We ran DFT (LDA) on MnN (I4/mmm) (-2% biaxial strain in the (100) plane) and found that its net magnetic moment is 0.00 μB per atom.
When Ta (Im$\bar{3}$m) ((111) biaxial strain, ε = -0.5%) is calculated with GAM, the theoretical band gap is 0.00 eV. As measured, unstrained Ta (Im-3m) has a band gap of 0 eV (a metal, no gap).
When Sn$_{5}$C$_{3}$Ge$_{2}$ (P3m1) (shear strain of +2.25% between the [1$\bar{1}$00] and [11$\bar{2}$0] directions) is calculated with DFT-PBEsol, the shear stress is 1.067 GPa.
We ran DFT (LDA) on LiMnAs (lithium manganese arsenide) (P4/nmm) (remark: not the ground state; doubtful: it includes the strain energy of another functional's geometry) and found that its formation energy is -0.27 eV per atom.
When Zr$_{2}$TiPd$_{2}$Si$_{3}$ (zirconium titanium palladium silicide) (Cmc2$_{1}$) (using the Zr$_{2}$TiCo$_{2}$Si$_{3}$ cell parameters) is calculated with optPBE-vdW, the density of states within about 0.4 eV of the Fermi level is 0.462 states/eV per atom.
When intermetallic TiMo$_{5}$Al$_{2}$ (P$\bar{4}$m2) is calculated with SCAN, the volume is 15.2 Å³ per atom.
When CsCrTe$_{2}$ (cesium chromium telluride) (R3m) is calculated with SCAN, the net magnetic moment is 0.75 μB per atom.
We ran BLYP on Cs3WO8 (I-42m) and found that its density of states within about 0.4 eV of the Fermi level is 0.400 states/eV per atom.
When In2SeS (Cm) is calculated with rev-vdW-DF2, the bulk modulus is 31 GPa.
We ran MACE-MPA-0 (machine-learned potential) on intermetallic TiZn$_{2}$Al$_{5}$ (C2/m) ((010) biaxial strain, ε = -2%) (remark: doubtful) and found that its energy relative to the unstrained cell is 5.760 meV/atom and its mean in-plane stress, positive in tension is -3.163 GPa.
We ran MACE-MPA-0 (machine-learned potential) on AuCuS (gold copper sulfide) (Cmcm) and found that its volume is 19.2 Å³ per atom.
When La$_{3}$Zn$_{4}$Si$_{2}$ (lanthanum zinc silicide) (P$\bar{6}$2m) is calculated with OFR2, the volume is 21.5 Å³ per atom.
When BiTe (Fm-3m) is calculated with PET-OMAD-S (machine-learned potential), the formation energy is -0.09 eV per atom. As measured, BiTe (P-3m1) has a formation enthalpy of -34 kJ/mol (298 K, EMF of concentration cells).
We ran DFT-PBEsol on corundum-type Mg$_{4}$Ta$_{2}$O$_{9}$ ((11$\bar{2}$0) biaxial strain, ε = -2%) (remark: doubtful) and found that its hole mass (harmonic mean over directions) is 1.225 m_e.
We ran DFT-HSE06 on Sr$_{3}$Li$_{2}$Zn$_{2}$As$_{4}$ (strontium lithium zinc arsenide) (P$\bar{3}$m1) and found that its theoretical band gap is 0.80 eV.
We ran BLYP on Cs$_{2}$IrF$_{6}$ (cesium iridium fluoride) (P$\bar{3}$m1) and found that its formation energy is -2.46 eV per atom.